DFT results

r²SCANh, of the electrons alone, at long wavelengths gives Li7Ti12NbO30 in R3 a birefringence of 0.059 and a refractive index of 2.247.
r²SCANh, of the electrons alone, at long wavelengths gives ZrOS in P2_13 a birefringence of 0.000 and a refractive index of 2.579.
r²SCANh, of the electrons alone, at long wavelengths gives GaAsO4 in C222_1 a birefringence of 0.004 and a refractive index of 1.624.
HSE06, of the electrons alone, at long wavelengths predicts that Sm3GaO6 in Cmc2_1 has a birefringence of 0.031 and a refractive index of 1.937.
r²SCAN0, of the electrons alone, at long wavelengths gives Na2O2 in P-62m a birefringence of 0.168 and a refractive index of 1.493.
B3LYP, of the electrons alone, at long wavelengths gives rock-salt ZnO a birefringence of 0.000 and a refractive index of 2.116. In experiments on ZnO (P63mc), the refractive index is 2 (visible). In experiments on ZnO (zincite, P63mc), the size of the birefringence is 0.016 (at 589 nm, uniaxial positive).
HSE06, on the structure from r²SCAN, of the electrons alone, at long wavelengths predicts that Ca3AgHf3F20 in P6_3/m has a birefringence of 0.194 and a refractive index of 1.533.
HSE06, of the electrons alone, at long wavelengths predicts that InPO4 in Pnma has a birefringence of 0.016 and a refractive index of 1.703. As measured, InPO4 (orthorhombic, Cmcm) has a refractive index of 1.618 (middle principal value).
r²SCAN, of the electrons alone, at long wavelengths gives Na2MgSnS4 in P2/m a birefringence of 0.290 and a refractive index of 2.278.
r²SCAN, of the electrons alone, at long wavelengths gives β-Sr2SiO4 in P2_1/c a birefringence of 0.028 and a refractive index of 1.753. When it is measured, the refractive index is 1.732 (at 589 nm, middle principal value, immersion).
HSE06, of the electrons alone, at long wavelengths gives Al2Te2O5(TeO3)2 in P1 a birefringence of 0.141 and a refractive index of 1.683.
r²SCAN, of the electrons alone, at long wavelengths predicts that SiSeS in P2_1/c has a birefringence of 0.350 and a refractive index of 2.179.
r²SCANh, of the electrons alone, at long wavelengths predicts that Ba2HfO4 in I4/mmm has a birefringence of 0.024 and a refractive index of 1.977.
HSE06, on the structure from r²SCAN, of the electrons alone, at long wavelengths predicts that monoclinic Eu2SiO4 has a birefringence of 0.031 and a refractive index of 1.885. Measurements on Eu2SiO4 (P21/c) find a refractive index of 1.893 (at 589 nm, middle principal value, 295 K, interference microscopy on immersed wedges).
r²SCANh, of the electrons alone, at long wavelengths predicts that Ti3GeO8 in C222 has a birefringence of 0.014 and a refractive index of 2.245.
HSE06, on the structure from r²SCAN+U, of the electrons alone, at long wavelengths predicts that CoAs2O6 in P-31m has a birefringence of 0.140 and a refractive index of 1.950.
HSE06, on the structure from r²SCAN+U, of the electrons alone, at long wavelengths gives NiWO4 in P2/c a birefringence of 0.129 and a refractive index of 2.223.
r²SCAN0, of the electrons alone, at long wavelengths gives BaPbO3 in Imma a birefringence of 0.019 and a refractive index of 2.249.
r²SCAN, of the electrons alone, at long wavelengths gives Sr3MgTa2O9 in P-3m1 a birefringence of 0.023 and a refractive index of 2.006.
HSE06, of the electrons alone, at long wavelengths gives La2ReO5 in I4/m a birefringence of 0.059 and a refractive index of 2.130.
r²SCAN, of the electrons alone, at long wavelengths predicts that ZnSc2O4 in Fd-3m has a birefringence of 0.000 and a refractive index of 2.037.
r²SCANh, of the electrons alone, at long wavelengths predicts that InAl2Sb3 in Cc has a birefringence of 0.019 and a refractive index of 3.272.
r²SCAN, of the electrons alone, at long wavelengths predicts that YInSe3 in Pnma has a birefringence of 0.112 and a refractive index of 3.149.
B3LYP, of the electrons alone, at long wavelengths gives chalcopyrite AgAlS2 a birefringence of 0.066 and a refractive index of 2.210. As measured, it has a refractive index of 2.3 (chalcopyrite).